r²SCAN run on CsTaO3 [P4/nmm] finished: net moment = 0.00 μB/atom
r²SCAN run on NaAlO2 [I-42d, no. 122] finished: density = 2.81 g/cm³, energy above competing phases = 12 meV/atom, cohesive energy = 5.39 eV/atom; vs lab value: NaAlO2 (β, Pna21): density = 2.693 g/cm³
r²SCAN run on TaSiSb [P4/nmm] finished: volume = 18.2 Å³/atom
HSE06 run on melilite-type La2Be2GeO7 finished: calculated least direct gap = 5.95 eV
r²SCAN+rVV10, averaged at 300 K run on Ca3GeSe4 [Pmn2_1, no. 31] finished: mean hole mass = 0.26 mₑ
an optimally tuned hybrid with spin-orbit coupling run on fergusonite LaNbO4 [C2/c] finished: calculated band gap = 5.94 eV; vs lab value: optical gap = 4.35 eV (from a fit that allows for excitons, at an unstated temperature, by diffuse reflectance, on a powder)
r²SCAN+U run on Na3MoF6 [P21/c] finished: energy of formation = -2.96 eV/atom
HSE06 run on Al4O2(BO4)(BO3) [Cmc21] finished: calculated least direct gap = 7.28 eV
r²SCAN+D4 with independent particles and HSE06's gap, where absorption reaches 1 per μm run on NbOBr2 [C2, no. 5], gap: HSE06, wavelength: 435, thickness: 500 (remark: by direct transitions alone, 0.31 eV above the indirect gap) finished: photon energy at which absorption reaches 1 per μm = 2.12 eV
HSE06+D3 run on ordered W0.5Mo0.5Te2 [P-6m2, no. 187] finished: volume = 23.1 Å³/atom
at 0 K, r²SCAN run on CsPbF3 [R3c, no. 161] finished: largest clamped Pockels coefficient r = 9.33 pm/V, clamped n³r in the best direction = 43.3 pm/V, largest clamped n³r over the permittivity along the field = 3.17 pm/V
r²SCAN run on SrPb2O3 [P213] finished: volume = 21.8 Å³/atom
r²SCAN+rVV10 run on SbSeI [Pnma, no. 62] finished: mean electron mass = 0.34 m_e
DD-r²SCANH with spin-orbit coupling run on AuAlTe2 [I-42d] finished: excess of the least direct gap over the band gap by DD-r2SCANH = 0.00 eV
PBEsol run on SrCa3Pd [P4/mmm, no. 123] finished: density = 2.79 g/cm³, states at Fermi level = 0.69 per eV per atom
r²SCAN+rVV10 run on PbSn2Br6 [C2/m, no. 12] finished: energy of formation = -0.89 eV/atom
PBEsol run on CaMgSn2 [P4/mmm], wavelength: 633, thickness: 10 finished: least plasma energy over polarisations = 5.79 eV, reflectance at 633 nm = 71 %, plasmonic quality −ε1/ε2 at 633 nm = 0.95, lightness L* = 85, redness a* = 2, yellowness b* = 3
r²SCAN+U run on delafossite CuCoO2 [R-3m, no. 166], temperature: 300 finished: lattice thermal conductivity in its best direction at 300 K by the Boltzmann equation in r2SCAN+U = 121.03 W/(m K), mean lattice thermal conductivity with one isotope of each element at 300 K by the Boltzmann equation in r2SCAN+U = 121.44 W/(m K), share of the heat-carrying phonons' scattering that is by four-phonon collisions at 300 K by the Boltzmann equation in r2SCAN+U = 13 %, free path beyond which half of the heat is carried at 300 K by the Boltzmann equation in r2SCAN+U = 144.6 nm, rise in the lattice thermal conductivity in r2SCAN+U at 300 K with one isotope of each element = 2.6 %
r²SCAN, for the best-conducting or the mean polarisation run on Ti2VAu [P4_2/mmc, no. 131], wavelength: 633, thickness: 10 finished: energy of the lowest plasmon for the best-conducting or the mean polarisation = 14.45 eV
r²SCAN run on PbAl2O4 [Ama2, no. 40] finished: density = 5.42 g/cm³, energy above competing phases = 5 meV/atom, cohesive energy = 5.77 eV/atom; vs lab value: PbAl2O4 (P21): density = 5640 kg/m³
r²SCAN run on CsVWO6 [P41] finished: net moment = 0.00 μB/atom
r²SCAN run on Rh6GeBiAs3 [P-6m2, no. 187] finished: density = 10.82 g/cm³, energy above competing phases = 78 meV/atom, cohesive energy = 4.75 eV/atom, states at Fermi level = 0.46 per eV per atom
DD-r²SCANH with spin-orbit coupling run on KSr3H3I4 [Pmm2, no. 25] finished: calculated band gap = 5.21 eV
r²SCAN+rVV10 run on CsK4Bi2 [R-3m] finished: frequency of ²⁰⁹Bi's highest NQR line = 180.41 MHz
r²SCAN+rVV10 run on Tl4Ba3S5 [P-3m1, no. 164] finished: density = 6.18 g/cm³, energy above competing phases = 12 meV/atom, cohesive energy = 4.04 eV/atom
r²SCAN+rVV10 run on Ba3AsBr3 [Pmmm, no. 47] finished: volume = 41.0 Å³/atom
r²SCAN run on TiMnCo3Sn [P3m1, no. 156] finished: energy of formation = -0.29 eV/atom
r²SCAN run on CsCl-type LuRh finished: net moment = 0.00 μB/atom
r²SCAN run on PbSi3O8 [Immm, no. 71] finished: hole mass in the heaviest direction = 2.23 mₑ, holes' distance to the next band at their edge = 0.59 eV, electrons' least distance to the next band, among the states near their edge = 2.16 eV, holes' least distance to the next band, among the states near their edge = 0.34 eV, distance from the electrons' edge to the other spin's = 0.00 eV, distance from the holes' edge to the other spin's = 0.00 eV
HSE06 run on La2CdSnO6 [P2_1/c, no. 14], carriers: holes finished: hole mass in HSE06, in the lightest direction = 0.75 mₑ, hole mass in HSE06, in the heaviest direction = 4.68 mₑ, density-of-states mass of the holes in HSE06 = 1.56 mₑ, assured density-of-states mass of the holes in HSE06 = 1.52 mₑ, complexity factor of the holes in HSE06 = 1.3, assured complexity factor of the holes in HSE06 = 1.3
r²SCAN+rVV10, from the optical spectrum run on CaIrN [P42/mmc] finished: plasma energy of the free electrons = 5.87 eV
r²SCAN+rVV10 run on PbBi2S4 [R-3m, no. 166] finished: lowest optical vibration at Γ = 31 cm⁻¹, highest vibration at Γ, with the longitudinal shift = 261 cm⁻¹, mean frequency of the polar vibrations = 95 cm⁻¹